Computed values

compound & space group & system & functional & remark & result & experimental value \\
\hline
ordered PtGe$_{0.5}$Si$_{0.5}$ & P2$_{1}$/c, #14 & lattice parameters set to Ni$_{2}$GeSi values & LDA & - & density of states within about 0.4 eV of the Fermi energy 0.235 states/eV per atom & - \\
CdHg$_{2}$ZnS$_{4}$ & Amm2, #38 & biaxially strained by +3% in the (100) plane & PBEsol & - & unit-cell parameter a 3.932 Å; unit-cell parameter b 8.373 Å; c 11.84 Å; calculated density 6.025 g/cc; mean nearest-neighbour distance 2.459 Å; distance from sulfur to the closest atom in its first coordination shell 2.387 Å & - \\
BeCdSi$_{2}$P$_{4}$ & I$\bar{4}$, #82 & - & r2SCAN & - & hole effective mass (harmonic mean over directions) 0.321 m_0 & - \\
BaNi$_{2}$GeAs & Cm, #8 & - & PET-OMat-S (machine-learned potential) & - & energy relative to the C2/m ordering with 44% unlike pairs -3.168 meV per atom & - \\
cassiterite (stannic oxide) & - & biaxially strained by +3.6% in the (001) plane & PBEsol & - & total energy per atom referenced to zero strain 25.00 meV per atom; mean biaxial stress (tension positive) 8.899 GPa & - \\
BaSnGe$_{3}$O$_{9}$ & P$\bar{6}$c2, #188 & pressure: 16 GPa & PBEsol & - & volume 14 A^3/atom & BaSnGe3O9 (P-6c2) at ambient pressure: volume = 15.04 Å³/atom (diffraction) \\
TaP (tantalum monophosphide) & P$\bar{6}$m2, #187 & - & PET-OMat-S (machine-learned potential) & - & volume 16 A^3/atom & - \\
SnSc2Se2Te2 & - & sheet & r2SCAN & doubtful & ionization energy 5.2 eV & - \\
ordered In$_{0.5}$Al$_{0.5}$Sb & P$\bar{4}$m2, #115 & uniaxially strained by +1.6% along [001] & r2SCAN & - & volume 32 A^3/atom & - \\
In$_{3}$GaPSb$_{2}$As & Pmm2, #25 & uniaxially strained by -3% along [001] & r2SCAN & - & volume 29 A^3/atom & - \\
CdMnSe2 & Pm & - & r2SCAN & - & volume 27 A^3/atom & - \\
ordered W$_{0.25}$Mo$_{0.75}$S$_{2}$ & Pmm2, #25 & - & rev-vdW-DF2 & - & volume 18 A^3/atom & - \\
KLiO$_{8}$Br$_{2}$ & R$\bar{3}$m, #166 & pressure: 5 GPa & PBEsol & - & volume 13 A^3/atom & - \\
rutile titania & - & - & PBEsol & - & hole effective mass (harmonic mean over directions) 2.885 m_0 & TiO2 (anatase, I41/amd): hole mass = 0.8 m_e (298 K) \\
SnGeSi8C10 & Pm & +1.8% shear strain between [001] and [010] & PBEsol & - & m$_{e}$* 0.32 m_0 & - \\
Zr$_{4}$Nb$_{2}$C$_{3}$N$_{3}$ & P$\bar{3}$m1, #164 & P$\bar{3}$m1 ordering, 33% unlike pairs & WC & - & density of states within about 0.4 eV of the Fermi energy 0.293 states/eV per atom & - \\
Sc$_{2}$Pd$_{3}$Al$_{3}$ & P$\bar{4}$m2, #115 & biaxially strained by +2.25% in the (001) plane & PBEsol & - & volume 16 A^3/atom & - \\
Ge3As4 & I-43d & +1.6% biaxial strain in the (001) plane, other dimensions held & HSEsol & - & computed energy gap 0.3 eV & - \\
SnPtTe$_{4}$ & P$\bar{3}$m1, #164 & - & optB88-vdW & - & computed energy gap 0.0 eV & - \\
ZrTi5N6 & C2/m & +1.5% uniaxial strain along [100] & PET-OMAD-S (machine-learned potential) & - & total energy per atom referenced to zero strain 2.168 meV per atom; σ$_{uniaxial}$ (tensile > 0) 4.759 GPa & - \\
NaScPBr & R3m & - & r2SCAN & - & E$_{f}$ -1.5 eV atom⁻¹ & - \\
ordered W$_{0.5}$Mo$_{0.5}$ & Pmm2, #25 & uniaxially strained by +2.4% along [010] & PET-OMAD-S (machine-learned potential) & - & total energy per atom referenced to zero strain 7.482 meV per atom; σ$_{uniaxial}$ (tensile > 0) 6.437 GPa & - \\
Se (elemental selenium) & C2/m, #12 & - & r2SCAN+D3(BJ) & doubtful & density of states within about 0.2 eV of the Fermi energy 0.149 states/eV per atom & - \\
Hf2Zr3O10 & I4/mmm & +3% biaxial strain in the (001) plane & PBE & - & m$_{e}$* 0.87 m_0 & - \\